Simulation summary

1. Ga₂Mo₃O₁₂ (Pbcn, no. 60): DFT-HSE06 calculated bandgap energy 5.28 eV
2. InH₂F₅ (P2₁/m, no. 11): HSE06+D3 calculated bandgap energy 7.16 eV
3. Sc₂HfGe₇Te₁₂ (C2/m, no. 12): r2SCAN+rVV10 calculated bandgap energy 0.61 eV
4. Ag₂MgCdI₆ (R3, no. 146): DFT-HSE06 calculated bandgap energy 3.15 eV
5. Ac₂MgO₄ (I4/mmm, no. 139): DFT-HSE06 calculated bandgap energy 3.85 eV
6. cubic RuTe₂, start: HSE06: GW (G0W0 from HSE06) calculated bandgap energy 0.54 eV [experimental value: band gap = 0.39 eV (single crystal, optical absorption)]
7. Cs2InGaTeS3 (Cm): evGW0 calculated bandgap energy 4.27 eV
8. Sm₂Tc₃Ga (P6₃/mmc, no. 194): DFT-PBEsol (remark: 4f levels left out) calculated bandgap energy 0.00 eV
9. CsSr₂GdSn₁₂O₁₆ (P3, no. 143): DFT-HSE06 calculated bandgap energy 2.54 eV
10. Li₂O (P4/nmm, no. 129): DFT-HSE06 calculated bandgap energy 6.95 eV [experimental value: Li2O (Fm-3m): band gap = 8.0 eV]
11. Dy₂Mg₂NiCuBi₄ (Pmm2, no. 25): HSE06+D3 (remark: 4f levels left out) calculated bandgap energy 0.00 eV
12. CsNaLiBi (P3̄m1, no. 164): r2SCAN+rVV10 (remark: without spin-orbit coupling) calculated bandgap energy 0.43 eV
13. ZnBe4O5 (Cmc21): HSEsol calculated bandgap energy 6.69 eV
14. Zn8Ti6V6N9 (P-3): DFT-r2SCAN calculated bandgap energy 0.00 eV
15. BaCaTe₂ (R3̄m, no. 166): DFT-HSE06 calculated bandgap energy 2.15 eV
16. corundum-type Mg4Ta2O9 (P-3c1): DFT-HSE06 calculated bandgap energy 6.03 eV
17. Ba2TaAs3 (Pnma): r2SCAN+rVV10 calculated bandgap energy 0.65 eV
18. CaSb2O4 (C2/m): DFT-HSE06 calculated bandgap energy 3.74 eV
19. Li₄Mg₂₄Zn₈Hf₃O₄₀ (P1, no. 1): DFT-r2SCAN calculated bandgap energy 4.07 eV
20. Hf₃SiO₈ (P4̄3m, no. 215): DFT-r2SCAN calculated bandgap energy 4.81 eV
21. BaTiTeO₆ (P312, no. 149): an optimally tuned hybrid with spin-orbit coupling calculated bandgap energy 5.03 eV
22. BiAl(BO₃)₂ (R3̄, no. 148): r2SCANh calculated bandgap energy 5.54 eV
23. MgZrS₂ (P6₃/mmc, no. 194): DD-RSH-CAM with spin-orbit coupling calculated bandgap energy 0.69 eV
24. Hf₂N₂Po (P4̄m2, no. 115): DFT-HSE06 calculated bandgap energy 0.48 eV